Crystal	Symmetry	System	Functional	Remark	Result	lab value
1T-PtSSe	-	2D form, 4 layers	r2SCAN	doubtful	density of states N(E) averaged over approximately E$_{F}$ ± 0.2 eV 0.121 states/eV per atom	-
Zr$_{3}$WRu$_{2}$Si$_{3}$	Amm2, orthorhombic	(010)-oriented surface, 17.7 Å film	PBE	-	density of states N(E) averaged over approximately E$_{F}$ ± 0.2 eV 0.519 states/eV per atom	-
Ag2In5	-	(001) film, about 7 Å thick ({210} on the underlying cubic axes), with Au for the outermost In	PBEsol	doubtful	density of states N(E) averaged over approximately E$_{F}$ ± 0.2 eV 0.353 states/eV per atom	-
TiMoN2	P-3m1	(10-10) surface, 4.9 Å film	PBE	-	density of states N(E) averaged over approximately E$_{F}$ ± 0.2 eV 0.515 states/eV per atom	-
W3Ge2Si4	C2/m	-	PBEsol	doubtful	density of states N(E) averaged over approximately E$_{F}$ ± 0.2 eV 0.128 states/eV per atom	-
LaNi2P2	I4/mmm	(100) surface, 8.0 Å film	LDA	-	density of states N(E) averaged over approximately E$_{F}$ ± 0.2 eV 0.651 states/eV per atom	-
PtCuSn$_{2}$	Pnnm, orthorhombic	(010)-oriented surface, 10.5 Å film	PBEsol	-	density of states N(E) averaged over approximately E$_{F}$ ± 0.2 eV 0.565 states/eV per atom	-
TaCo$_{2}$Ag	Fm$\bar{3}$m, cubic	(110)-oriented surface, 6.4 Å film	PBE	-	density of states N(E) averaged over approximately E$_{F}$ ± 0.2 eV 0.895 states/eV per atom	-
ZrN	P6$_{3}$/mmc, hexagonal	(10$\bar{1}$0)-oriented surface, 5.5 Å film	LDA	-	density of states N(E) averaged over approximately E$_{F}$ ± 0.2 eV 0.441 states/eV per atom	-
ZrTe	P-6m2	(11-20) surface, 11.4 Å film	PBEsol	-	density of states N(E) averaged over approximately E$_{F}$ ± 0.2 eV 0.598 states/eV per atom	-
MoN	P6$_{3}$/mmc, hexagonal	(10$\bar{1}$0)-oriented surface, 7.4 Å film	PBEsol	-	density of states N(E) averaged over approximately E$_{F}$ ± 0.2 eV 0.603 states/eV per atom	-
KSnAs	-	film, in (10$\bar{1}$0) orientation,, about 7 Å thick, with Bi for the outermost As	PBEsol	doubtful	density of states N(E) averaged over approximately E$_{F}$ ± 0.2 eV 0.515 states/eV per atom	-
NiAs-type CrSb	-	(10$\bar{1}$0)-oriented surface, 7.0 Å film	LDA	-	density of states N(E) averaged over approximately E$_{F}$ ± 0.2 eV 0.511 states/eV per atom; largest local magnetic moment (spin contribution) 3.280 μ_B	-
bcc Fe	Im$\bar{3}$m, cubic	(111)-oriented surface, 4.0 Å film	PBEsol	doubtful	density of states N(E) averaged over approximately E$_{F}$ ± 0.2 eV 1.067 states/eV per atom; electron spin polarization in an energy window around E$_{F}$ -24.65 %	-
L10 AuAg	P4/mmm, tetragonal	(110)-oriented surface, 6.2 Å film	PBE	-	density of states N(E) averaged over approximately E$_{F}$ ± 0.2 eV 0.375 states/eV per atom	-
rock salt SnSb	Fm$\bar{3}$m, cubic	(001)-oriented surface, 9.1 Å film	PBEsol	-	density of states N(E) averaged over approximately E$_{F}$ ± 0.2 eV 0.600 states/eV per atom	-
ordered GaSb$_{0.5}$As$_{0.5}$	P4mm, tetragonal	2D form, 1 layer	PBEsol+D3	doubtful	density of states N(E) averaged over approximately E$_{F}$ ± 0.2 eV 0.215 states/eV per atom	-
LaFe$_{2}$AsN	Cmcm, orthorhombic	(100)-oriented surface, 3.8 Å film	BLYP	doubtful	density of states N(E) averaged over approximately E$_{F}$ ± 0.2 eV 0.754 states/eV per atom	-
LiYAlSi$_{2}$	Imm2, orthorhombic	(100)-oriented surface, 6.0 Å film	PBE	-	density of states N(E) averaged over approximately E$_{F}$ ± 0.2 eV 0.532 states/eV per atom	-
ZrTiNbN$_{3}$	Imm2, orthorhombic	-	r2SCAN	-	density of states N(E) averaged over approximately E$_{F}$ ± 0.2 eV 0.377 states/eV per atom	-
fcc Co	-	-	LDA	-	density of states N(E) averaged over approximately E$_{F}$ ± 0.2 eV 1.227 states/eV per atom; average Fermi velocity 3.546 10⁵ m/s; electron spin polarization in an energy window around E$_{F}$ -64.74 %; largest local magnetic moment (spin contribution) 1.574 μ_B	Co (cubic close-packed (fcc), nanocrystalline, Fm-3m): ordered moment 1.8 μB (film, 21.6 nm, for Co, 300 K, SQUID magnetometry)
PdIn	Pm$\bar{3}$m, cubic	(110)-oriented surface, 11.5 Å film	optB86b-vdW	-	density of states N(E) averaged over approximately E$_{F}$ ± 0.2 eV 0.433 states/eV per atom	-
TaSiAs	P4/nmm, tetragonal	(100)-oriented surface, 3.5 Å film	LDA	-	density of states N(E) averaged over approximately E$_{F}$ ± 0.2 eV 0.504 states/eV per atom	-
FeS	P4/nmm, tetragonal	2D form, 1 layer	PBE+D3(BJ)	-	density of states N(E) averaged over approximately E$_{F}$ ± 0.2 eV 0.514 states/eV per atom	-